Computed values

formula	symmetry	system	experiment	method	remark	result
V₂CuSi	P4/mmm	-	-	DFT-r2SCAN	-	atomic volume 12.4 Å3/atom
Ti4GePN2	P-6m2	on the lattice of V4GePN2	-	DFT-r2SCAN	-	phonon-limited basal-plane resistivity at room temperature 17.13 μΩ·cm; c-axis ρ_e-ph at room temperature 32.49 μΩ·cm; e-ph coupling constant 0.318; electron MFP at room temperature 8.139 nm
SrAgSeCl	P4/nmm	-	-	DFT (LDA)	-	calculated min. direct gap 0.930 eV
MnNi₃S₄	P4̄3m	-	-	LAK	doubtful: it includes the strain energy of another functional's geometry	ΔH_f -0.46 eV/atom
AgCuSn	P-6m2	-	-	SevenNet-0 (machine-learned potential)	without LO-TO splitting	highest phonon wavenumber at q = 0 (without LO–TO splitting) 176 cm-1
SnPbGe₃Si₃	Pm	-	-	SCAN	-	ΔH_f 0.21 eV/atom
YAuCuSi₂	I4̄m2	-	-	PET-OMAD-S (machine-learned potential)	-	lowest zone-centre optic mode frequency (negative when imaginary) 87.81 cm-1
SrCdIn	Imm2	-	-	DFT-PBEsol	-	calculated band gap E_g 0.00 eV
KMg₂Cd₂P₃	R3̄m	-	-	DFT-HSE06	-	atomic volume 23.9 Å3/atom
VAl	Cmmm	-	-	WC	-	mean density of states in a window of roughly ±0.2 eV centred on E_F 0.608 states/eV per atom; average Fermi velocity 3.649 10⁵ m/s
Sn₃Ge₅	Cm	-	-	DFT-r2SCAN	-	ΔH_f 0.06 eV/atom
spinel Ge₃N₄	-	at 10 GPa	-	DFT-r2SCAN	-	calculated band gap E_g 2.82 eV
MoCl₆	P3̄1m	-	-	HSE06+D3	-	calculated min. direct gap 2.104 eV
In₃P₂Sb	P4̄m2	-	-	DFT-PBEsol	-	ΔH_f -0.13 eV/atom
Hf₂Nb₂In	I4/mmm	-	-	DFT-PBEsol	without LO-TO splitting	highest phonon wavenumber at q = 0 (without LO–TO splitting) 229 cm-1
half-Heusler MgCuSb	F4̄3m	-	-	WC	-	mean density of states in a window of roughly ±0.4 eV centred on E_F 0.131 states/eV per atom
YAu₂In	Fm3̄m	on the lattice of ZrAu2In	-	DFT-PBEsol	-	room-temperature resistivity 16.7 μΩ·cm
Cs₂GaF₅	P4/mmm	-	-	PET-MAD-S 1.6 (machine-learned potential)	-	elastic constant C44 15.41 GPa; Poisson's ratio (Hill) 0.275; polycrystalline longitudinal sound velocity 3.393 km s⁻¹; S-wave velocity of the polycrystalline material 1.890 km s⁻¹; elastic Debye temperature θ_D 226.0 K
L10 FePt	P4/mmm	-	net moment = 1.7 μB/atom	r²SCAN-L	-	magnetization M 1.69 μ_B/atom
BaCuSn	P63/mmc	-	-	DFT-r2SCAN	-	mean density of states in a window of roughly ±0.2 eV centred on E_F 0.777 states/eV per atom; Voigt–Reuss–Hill shear modulus 17.44 GPa; VRH-averaged elastic modulus E 46.16 GPa; elastic constant C11 72.83 GPa; elastic constant C12 49.43 GPa; elastic constant C13 22.58 GPa
Ga₅AlP₄As₂	P3m1	-	-	DFT-r2SCAN	-	atomic volume 21.4 Å3/atom
half-Heusler TiPdSn	-	-	-	DFT (LDA)	-	atomic volume 18.6 Å3/atom
Hf2MoSi6	C222	-	-	DFT-r2SCAN	-	room-temperature resistivity 18.9 μΩ·cm
NaFeO₃	R3̄	-	-	LDA+U	-	max. atomic spin moment m_s 2.804 μB